{"compound": "BaZnGeSi2", "space_group": "No. 119", "method": "GGA-PBEsol", "remark": "without LO-TO splitting", "highest-frequency Γ mode without LO–TO splitting [cm-1]": 374}
{"compound": "Hf4TiS6Se4", "space_group": "No. 156", "method": "r2SCAN+D3(BJ)", "remark": "without LO-TO splitting", "highest-frequency Γ mode without LO–TO splitting [cm-1]": 332}
{"compound": "KMgPCl6", "space_group": "No. 149", "system": "under biaxial strain of +1.2% in the (10-10) plane", "method": "GGA-PBEsol", "remark": "without LO-TO splitting", "highest-frequency Γ mode without LO–TO splitting [cm-1]": 370}
{"compound": "D022 niobium trialuminide", "system": "under biaxial strain of -2.4% in the (110) plane", "method": "r²SCAN", "remark": "without LO-TO splitting", "highest-frequency Γ mode without LO–TO splitting [cm-1]": 410}
{"compound": "PbO2", "space_group": "I41/amd", "system": "+3% biaxial strain in the (100) plane, other dimensions held", "measured": "unstrained PbO2 (P42/mnm): highest zone-centre phonon 653 cm⁻¹ (Raman)", "method": "r²SCAN", "remark": "without LO-TO splitting", "highest-frequency Γ mode without LO–TO splitting [cm-1]": 599}
{"compound": "BiSbO4 (bismuth antimonate)", "space_group": "No. 88", "system": "in the unit cell of BiVO4", "measured": "unstrained BiSbO4 (C2/c): highest zone-centre phonon 783 cm⁻¹ (powder, Raman)", "method": "HSE", "remark": "without LO-TO splitting", "highest-frequency Γ mode without LO–TO splitting [cm-1]": 785}
{"compound": "In3AsS2Se4", "space_group": "Cm", "system": "on the lattice of Sb3AsS2Se4", "method": "rVV10", "remark": "without LO-TO splitting", "highest-frequency Γ mode without LO–TO splitting [cm-1]": 228}
{"compound": "Mg4ClF7", "space_group": "No. 6", "method": "r²SCAN", "remark": "without LO-TO splitting", "highest-frequency Γ mode without LO–TO splitting [cm-1]": 537}
{"compound": "HP-bismuth sesquioxide", "system": "under biaxial strain of +0.8% in the (0001) plane", "method": "GGA-PBEsol", "remark": "without LO-TO splitting", "highest-frequency Γ mode without LO–TO splitting [cm-1]": 537}
{"compound": "Li2PtH6", "space_group": "Fm-3m", "system": "+3.6% biaxial strain in the (001) plane", "method": "GGA-PBEsol", "remark": "without LO-TO splitting", "highest-frequency Γ mode without LO–TO splitting [cm-1]": 2130}
{"compound": "Hf2ZrN", "space_group": "No. 65", "system": "-1.2% uniaxial deformation along [010]", "method": "GGA-PBEsol", "remark": "without LO-TO splitting", "highest-frequency Γ mode without LO–TO splitting [cm-1]": 636}
{"compound": "rhombohedral lanthanum aluminium oxide", "space_group": "No. 167", "system": "under biaxial strain of -3% in the (0001) plane", "method": "SG4", "remark": "without LO-TO splitting", "highest-frequency Γ mode without LO–TO splitting [cm-1]": 821}
{"compound": "SrCdO2", "space_group": "No. 152", "method": "r2SCAN+D4", "remark": "without LO-TO splitting", "highest-frequency Γ mode without LO–TO splitting [cm-1]": 544}
{"compound": "Hf2WGa3", "space_group": "No. 166", "method": "r²SCAN", "remark": "without LO-TO splitting", "highest-frequency Γ mode without LO–TO splitting [cm-1]": 322}
{"compound": "SrHgSn", "space_group": "No. 186", "method": "r²SCAN", "remark": "without LO-TO splitting", "highest-frequency Γ mode without LO–TO splitting [cm-1]": 137}
{"compound": "MgZn2Te3", "space_group": "P31m", "method": "GGA-PBEsol", "remark": "without LO-TO splitting", "highest-frequency Γ mode without LO–TO splitting [cm-1]": 257}
{"compound": "LaCu2Ga3", "space_group": "P6/mmm", "method": "MACE-MPA-0 (machine-learned potential)", "remark": "without LO-TO splitting", "highest-frequency Γ mode without LO–TO splitting [cm-1]": 213}
{"compound": "TaRuCu2", "space_group": "No. 139", "method": "GGA-PBEsol", "remark": "without LO-TO splitting", "highest-frequency Γ mode without LO–TO splitting [cm-1]": 239}
{"compound": "CGe2Si5", "space_group": "P3m1", "system": "+0.75% shear strain between [11-20] and [1-100]", "method": "MACE-MPA-0 (machine-learned potential)", "remark": "without LO-TO splitting", "highest-frequency Γ mode without LO–TO splitting [cm-1]": 473}
{"compound": "FrSr2F5", "space_group": "No. 139", "method": "HSE", "remark": "without LO-TO splitting", "highest-frequency Γ mode without LO–TO splitting [cm-1]": 342}
{"compound": "Na3HgF6", "space_group": "No. 146", "system": "4 GPa", "method": "r²SCAN", "remark": "without LO-TO splitting", "highest-frequency Γ mode without LO–TO splitting [cm-1]": 437}
{"compound": "AgZnAsO4", "space_group": "I-4", "method": "r2SCAN+D3(BJ)-ATM", "remark": "without LO-TO splitting", "highest-frequency Γ mode without LO–TO splitting [cm-1]": 831}
{"compound": "Sc3C2", "space_group": "R-3m", "system": "on the lattice of Sc3N2", "method": "HISS", "remark": "without LO-TO splitting", "highest-frequency Γ mode without LO–TO splitting [cm-1]": 727}
{"compound": "WRu4Al3", "space_group": "No. 139", "system": "[100] axis strained by -2.25%, remaining dimensions unchanged", "method": "r²SCAN", "remark": "without LO-TO splitting", "highest-frequency Γ mode without LO–TO splitting [cm-1]": 385}
{"compound": "LaRhP", "space_group": "No. 109", "system": "[110] axis strained by -2.4%, remaining dimensions unchanged", "method": "GGA-PBEsol", "remark": "without LO-TO splitting", "highest-frequency Γ mode without LO–TO splitting [cm-1]": 351}
{"compound": "NaIrS2", "space_group": "No. 160", "method": "PET-OMat-S (machine-learned potential)", "remark": "without LO-TO splitting", "highest-frequency Γ mode without LO–TO splitting [cm-1]": 390}
{"compound": "Pb5Se4Te", "space_group": "No. 12", "system": "+1.5% uniaxial deformation along [001]", "method": "r²SCAN", "remark": "without LO-TO splitting", "highest-frequency Γ mode without LO–TO splitting [cm-1]": 133}
{"compound": "BaBO3", "space_group": "No. 1", "method": "GGA-PBEsol", "remark": "without LO-TO splitting", "highest-frequency Γ mode without LO–TO splitting [cm-1]": 1403}
{"compound": "brookite TiO2", "space_group": "Pbca", "system": "-1.6% uniaxial strain along [001]", "measured": "unstrained TiO2 (rutile, P42/mnm): highest zone-centre phonon 826 cm⁻¹ (B2g, highest Raman-active mode)", "method": "GGA-PBEsol", "remark": "without LO-TO splitting", "highest-frequency Γ mode without LO–TO splitting [cm-1]": 855}
{"compound": "NaLiAu2F8", "space_group": "No. 12", "method": "WC", "remark": "without LO-TO splitting", "highest-frequency Γ mode without LO–TO splitting [cm-1]": 584}
{"compound": "ZrNbBi", "space_group": "No. 139", "method": "PET-OMat-S (machine-learned potential)", "remark": "without LO-TO splitting", "highest-frequency Γ mode without LO–TO splitting [cm-1]": 211}
{"compound": "Ce3CrN", "space_group": "No. 221", "system": "in the unit cell of Ce3AlN", "method": "MACE-MPA-0 (machine-learned potential)", "remark": "without LO-TO splitting", "highest-frequency Γ mode without LO–TO splitting [cm-1]": 362}